Simulation summary

| compound | space group | theory | remark | result | experiment |
|---|---|---|---|---|---|
| Rb$_6$InP$_3$ | P1 | hybrid DFT (HSE06) | - | calculated band-gap energy 1.34 eV | - |
| Ca$_2$La$_8$Cr$_5$Ti$_5$O$_{30}$ | P$\bar{1}$ | r²SCAN+U | - | energy above the ground-state hull 11 meV per atom; mass per unit volume 6.06 g cm⁻³ | - |
| C$_9$H$_6$N$_2$OS$_2$ | P$\bar{1}$ | hybrid DFT (HSE06) | - | calculated band-gap energy 2.55 eV | - |
| Zr$_4$Ga$_3$Ge | Pmm2 | DFT (r2SCAN) | - | calculated band-gap energy 0.00 eV | - |
| Laves phase CsBi$_2$ | - | r²SCAN+rVV10 | metallic, and in good metals electrons carry most of the heat | bulk-to-shear modulus ratio 2.71; speed of longitudinal sound waves 2.46 km s⁻¹; shear wave velocity 1.22 km s⁻¹; average acoustic velocity 1.37 km s⁻¹; θ$_{Debye}$ 122 K; κ$_L$,min 0.24 W/(m K) | Debye temperature 123 K (single crystal, calorimetric, low-temperature specific heat) |
| Ti3Fe5B2 | P4/mbm | DFT (r2SCAN) | - | electron occupation of the 3d subshell per titanium atom 2.9; centroid of the occupied Ti 3d PDOS (E$_F$ = 0) -2.16 eV; electron occupation of the 3d subshell per iron atom 6.9; centroid of the occupied Fe 3d PDOS (E$_F$ = 0) -2.21 eV; electron occupation of the 2p subshell per boron atom 2.8; centroid of the occupied B 2p PDOS (E$_F$ = 0) -4.14 eV | - |
| AgAlSiS$_4$ | I$\bar{4}$ | r²SCAN shifted to the HSE06 gap | - | absorption threshold for vertical transitions at α = 1 μm⁻¹ 4.29 eV; calculated absorption onset relative to the band gap 0.26 eV; absorption threshold for vertical transitions at α = 10 μm⁻¹ 4.79 eV; α$_{dir}$(589 nm) 0.00 per μm; theoretical maximum power conversion efficiency of a 0.5 μm thick solar cell from direct absorption 0.0 % | - |
| ScFeRu$_2$C | P4/mmm | DFT (r2SCAN) | - | real part of the dielectric function at 633 nm 11; imaginary part of the dielectric constant at a wavelength of 633 nm 22 | - |